Computed values

formula	symmetry	system	measured	method	remark	result
MnAl2B2	P4/mbm	-	-	SevenNet-0 (machine-learned potential)	-	stiffness matrix element C44 53.04 GPa; Poisson's ratio (Hill) 0.337; isotropic aggregate VP 8.195 km s⁻¹; polycrystalline transverse sound velocity 4.064 km s⁻¹; elastic-constant Debye temperature TD 636.9 K
Co2PdGeSi2	P4/mmm	3 GPa	-	PBEsol+SOC	-	maximum atom-resolved spin moment 0.493 μ_B; maximum magnitude of the site-projected orbital moment 0.021 μ_B
Hf6CoTe2	P-62m	-	-	DFT-LDA	-	enthalpy of formation -0.5 eV/atom
γ′-TiCo3	-	-	volume = 11.38 Å³/atom (diffraction)	GGA-PBEsol	-	V/N 11 A^3/atom
TiFeNiAl	F-43m	-	-	r²SCAN	doubtful	Voigt–Reuss–Hill shear modulus 100.5 GPa; Young's modulus (Voigt–Reuss–Hill average) 252.3 GPa; stiffness matrix element C11 272.9 GPa; stiffness matrix element C12 120.3 GPa; stiffness matrix element C44 121.0 GPa; maximum atom-resolved spin moment 1.176 μ_B
ScZrN2	P4/mmm	-	-	GGA-PBEsol	-	D(E) averaged from about 0.2 eV below to about 0.2 eV above EF 0.219 states/eV per atom; Fermi-surface average of vF 8.827 10⁵ m/s
CoRhAl5	R3m	-	-	PBEsol+DMFT	-	maximum long-time d-shell magnetic moment in the paramagnetic phase 0.331 μ_B; largest instantaneous d-electron local moment 1.374 μ_B; m*/m_band 1.446
wolframite-type GaTaO4	P2/c	-	-	LAK	-	enthalpy of formation -2.8 eV/atom